Calculated properties

Within HSE06, Ga4BP5 [R3m, rhombohedral] is found to have a computed widest gap near the Fermi level of 1.508 eV and a computed gap between filled and empty levels of 1.508 eV.

Within revPBE0, Zr3Pd4Sb4 [I-42m] is found to have a computed widest gap near the Fermi level of 1.535 eV and a computed gap between filled and empty levels of 1.535 eV.

Within PBEsol, a substitutional phosphorus impurity at the sulfur site (site 1 of 3) in ordered Cd0.625Zn0.375S0.375Se0.625 [P3m1, trigonal] (1 in 9) is found to have a computed widest gap near the Fermi level of 0.504 eV and a computed gap between filled and empty levels of 0.000 eV.

A neutral arsenic-on-phosphorus antisite defect (site 3 of 4) in ordered AlP0.5As0.5 [R3m, rhombohedral] (48-atom cell) was studied in HSE06, where its computed widest gap near the Fermi level equals 1.980 eV and its computed gap between filled and empty levels equals 1.980 eV.

A substitutional nitrogen impurity at the oxygen site (site 2 of 3) in GeS2O8 [C2/m, monoclinic] (1 in 24) was studied in HSE06+D3(BJ), where its computed widest gap near the Fermi level equals 2.867 eV, its computed gap between filled and empty levels equals 2.867 eV, its net spin moment of the cell equals 1 μB and its largest spin moment on one atom equals 0.522 μB.

Within DD-r²SCANH+SOC, a neutral oxygen vacancy defect (next to 1 Hf, 1 Ti and 1 Zr) in ordered Hf0.25Zr0.5Ti0.25O2 [C2/m, monoclinic] (36-atom cell) is found to have a computed widest gap near the Fermi level of 3.184 eV and a computed gap between filled and empty levels of 1.578 eV.

A neutral gallium vacancy defect in GaBiSe3 [P-1, triclinic] (30-atom cell) was studied in HSE12s, where its computed widest gap near the Fermi level equals 0.950 eV, its computed gap between filled and empty levels equals 0.112 eV and its largest spin moment on one atom equals 0.375 μB.

A substitutional gold impurity at the aluminum site (site 3 of 3) in aluminum tetraoxycarbide [Cmc21, orthorhombic] (1 in 24) was studied in DSH (remark: doubtful), where its computed widest gap near the Fermi level equals 3.252 eV.

Within DD-r²SCANH, a substitutional iridium impurity at the germanium site (site 5 of 6) in germanium(IV) sulfide [Pc, monoclinic] (1 in 12) (remark: doubtful) is found to have a computed widest gap near the Fermi level of 1.905 eV. Experimentally, undoped GeS2 (amorphous) has an optical gap of 3.07 eV (298 K, Tauc gap).

Sb2AsS2 [C2/m] was studied in M11, where its computed widest gap near the Fermi level equals 4.686 eV and its computed gap between filled and empty levels equals 4.686 eV.

Within r2SCAN, Sc3AlN4 [P2/m] is found to have a computed widest gap near the Fermi level of 0.638 eV and a computed gap between filled and empty levels of 0.638 eV.

Within r²SCAN+D3(BJ), Te substituting for S (4-fold site) in Bi2OS2 [Cmme] (1 in 12) is found to have a computed widest gap near the Fermi level of 0.908 eV and a computed gap between filled and empty levels of 0.908 eV. Experimentally, Bi2OS2 (P4/nmm) has an optical gap of 0.99 eV (from a Tauc plot that assumes a direct transition, at an unstated temperature, by diffuse reflectance, on a powder).